Simulation summary

Task: estimate the GW (G0W0@PBE) result for anti-CdCl2-type Cs2O (space group R-3m) (+3% biaxial strain in the (0001) plane).
Answer: calculated lowest direct band-gap energy E_dir 2.129 eV
As measured, unstrained Cs2O (R-3m) has a smallest direct gap of 2.2 eV (powder, 4.2 K, optical absorption).

Task: estimate the DFT-PBEsol result for SnMgPb2S4 (space group R-3m).
Answer: E_f -0.7 eV atom⁻¹

Q: What does CHGNet 0.3.0 (machine-learned potential) give for SnMnSr (space group P4/nmm)?
A: The volume is 28 Å^3/atom.
In the lab, it shows a volume of 27.89 Å³/atom (diffraction).

Task: estimate the DFT-PBEsol result for Ni3Fe2Mn2 (space group R3m) (under 5 GPa).
Answer: magnetic moment 0.4 μB/atom

Q: What does r2SCAN+rVV10 give for Hf3SSe2Te3 (space group P3m1) (+1.6% (0001) biaxial strain)?
A: The density of states within about 0.2 eV of the Fermi energy is 0.155 states/eV per atom, the energy difference ΔE with respect to the unstrained lattice is 4.522 meV atom⁻¹ and the ⟨σ_∥⟩ (tension positive) is 1.811 GPa.

Q: What does DFT (LDA) give for AlWBa2O6 (space group Fm-3m)?
A: The volume is 12 Å^3/atom.

Q: What does Stillinger-Weber (force field) give for ZnCd5Se3Te3 (space group P3m1)?
A: The bulk modulus K is 49 GPa.

Q: What does rigid-ion Morse (force field) give for SiO2 (space group P6322) (remark: doubtful)?
A: The volume is 17 Å^3/atom.
Experimentally, SiO2 (P3221) has a volume of 12.56 Å³/atom (diffraction).